Calculations on CsRbLi2Zn2O4 in C222 with rMS-RPBEl yield a cell volume per atom of 15.6 A^3/atom.
Calculations on In4AlAs2P3 in Imm2 with r²SCAN yield a cell volume per atom of 25.6 A^3/atom.
With MACE-MPA-0 (machine-learned potential), we obtain for tetragonal scheelite BiVO4 in I41/a (+2% biaxial strain in the (001) plane) a cell volume per atom of 13.4 A^3/atom. As measured, unstrained BiVO4 (Pbcn) has a volume of 13.44 Å³/atom (diffraction).
Calculations on Sc2AsSe in P4/mmm with TPSS yield a cell volume per atom of 20.4 A^3/atom.
With SevenNet-0 (machine-learned potential), we obtain for intermetallic SrCaMgGa in F-43m a cell volume per atom of 29.8 A^3/atom.
Calculations on potassium cesium antimonide in Fm-3m (under biaxial strain of -2% in the (001) plane) with BEEF-vdW yield a cell volume per atom of 42.7 A^3/atom.
With BEEF-vdW, we obtain for Ti2S3Te in P3m1 a cell volume per atom of 23.2 A^3/atom.
Calculations on La2AlSi in Amm2 with PET-OMAD-S (machine-learned potential) yield a cell volume per atom of 26.5 A^3/atom.
With PBEsol, we obtain for MgZnHgO3 in P2/m (-1% uniaxial strain along [001]) a cell volume per atom of 11.8 A^3/atom.
With WC, we obtain for copper zirconium arsenide (CuZr2As3) in P-4m2 a cell volume per atom of 18.0 A^3/atom.
With PET-MAD-S 1.6 (machine-learned potential), we obtain for intermetallic NbPt in Amm2 (uniaxial strain ∥ [001]: +0.5%) a cell volume per atom of 16.7 A^3/atom.
Calculations on RbScS2O8 in P-3m1 with LDA yield a cell volume per atom of 14.8 A^3/atom.